When full-Heusler ScPd2Sn (+2% uniaxial strain parallel to [001]) is calculated with r2SCAN meta-GGA, the resistivity at 300 K is 48 μΩ cm. Experimentally, unstrained ScPd2Sn (Fm-3m) has a resistivity of 86.38 μΩ cm (polycrystal, 300 K, ac van der Pauw four-probe).

When Sc3AsS2 [P-3m1, no. 164] is calculated with DFT (PBEsol), the resistivity at 300 K is 26 μΩ cm.

When BaCu2BP [I4mm, no. 107] is calculated with DFT (PBEsol), the resistivity at 300 K is 39 μΩ cm.

We ran DFT (PBEsol) on Ti2CSb [R-3m] and found that its resistivity at 300 K is 26 μΩ cm.

When CaPdAuGa [R3m, no. 160] is calculated with r2SCAN meta-GGA, the resistivity at 300 K is 17 μΩ cm.

When Ti2In [P63/mmc, no. 194] is calculated with DFT (PBEsol) (remark: doubtful), the resistivity at 300 K is 83 μΩ cm.

We ran r2SCAN meta-GGA on LaHfAu2Ga2 [P-6m2] and found that its resistivity at 300 K is 57 μΩ cm.

When Ti3TaAl2C2 [P3m1, no. 156] (in the Ti3TaIn2C2 lattice) is calculated with r2SCAN meta-GGA, the resistivity at 300 K is 29 μΩ cm.

We ran r2SCAN meta-GGA on RuRh2Pt [P4/mmm, no. 123] and found that its resistivity at 300 K is 8 μΩ cm.

When Zn2Al7 [P-31m] is calculated with r2SCAN meta-GGA (remark: doubtful), the resistivity at 300 K is 4 μΩ cm.

When blue gold (AuIn2) is calculated with r2SCAN meta-GGA, the resistivity at 300 K is 8 μΩ cm. In the lab, it shows a resistivity of 6.3 μΩ cm (273 K).

We ran DFT (PBEsol) on Ti2NbAl3 [P-6m2, no. 187] and found that its resistivity at 300 K is 59 μΩ cm.

We ran DFT (PBEsol) on Y2Pt3PdSi2 [P3m1] (on the lattice of Y2Pt3PdGa2) and found that its resistivity at 300 K is 21 μΩ cm.

When V2In [I4/mmm, no. 139] (+3% uniaxial strain parallel to [001]) is calculated with r2SCAN meta-GGA, the resistivity at 300 K is 17 μΩ cm.

We ran r2SCAN meta-GGA on V2RhC [R3m, no. 160] and found that its resistivity at 300 K is 29 μΩ cm.

We ran DFT (PBEsol) on TaZrCN [R3m, no. 160] and found that its resistivity at 300 K is 16 μΩ cm.

We ran r2SCAN meta-GGA on V2GeSi3 [Amm2, no. 38] and found that its resistivity at 300 K is 12 μΩ cm.

When V4SiC2S [P-6m2, no. 187] (in the Ti4SiC2S lattice) is calculated with r2SCAN meta-GGA, the resistivity at 300 K is 75 μΩ cm.

We ran r2SCAN meta-GGA on TiNi2P2 [P-3m1, no. 164] and found that its resistivity at 300 K is 22 μΩ cm.

When Ti2Nb2N3 [I4/mmm] is calculated with DFT (PBEsol), the resistivity at 300 K is 27 μΩ cm.

We ran r2SCAN meta-GGA on W2Nb [Cmmm, no. 65] (in the W2Mo lattice) and found that its resistivity at 300 K is 4 μΩ cm.

We ran r2SCAN meta-GGA on LuCoIn5 [P4/mmm, no. 123] and found that its resistivity at 300 K is 14 μΩ cm.

We ran DFT (PBEsol) on Ta3Mo5 [Cmmm, no. 65] and found that its resistivity at 300 K is 4 μΩ cm.

When Ta3Pd2 [I4/mmm, no. 139] is calculated with DFT (PBEsol), the resistivity at 300 K is 19 μΩ cm.

We ran DFT (PBEsol) on Ta3Mo [Cmcm] (on the lattice of V3Mo) and found that its resistivity at 300 K is 6 μΩ cm.

When Ru4RhAl5 [P4/mmm, no. 123] is calculated with DFT (PBEsol), the resistivity at 300 K is 9 μΩ cm.

We ran DFT (PBEsol) on RhCu3 [P-6m2, no. 187] and found that its resistivity at 300 K is 8 μΩ cm.

When Rh3Ag [Cmmm] is calculated with r2SCAN meta-GGA, the resistivity at 300 K is 17 μΩ cm.

We ran DFT (PBEsol) on Mg3Cu4Al [P4/mmm, no. 123] and found that its resistivity at 300 K is 6 μΩ cm.

When HfRuGa5 [P4/mmm, no. 123] is calculated with DFT (PBEsol), the resistivity at 300 K is 22 μΩ cm.

We ran r2SCAN meta-GGA on ZrRuNiZn [Pmmm, no. 47] and found that its resistivity at 300 K is 15 μΩ cm.

We ran r2SCAN meta-GGA on Y2Rh3Ge [R-3m, no. 166] and found that its resistivity at 300 K is 27 μΩ cm.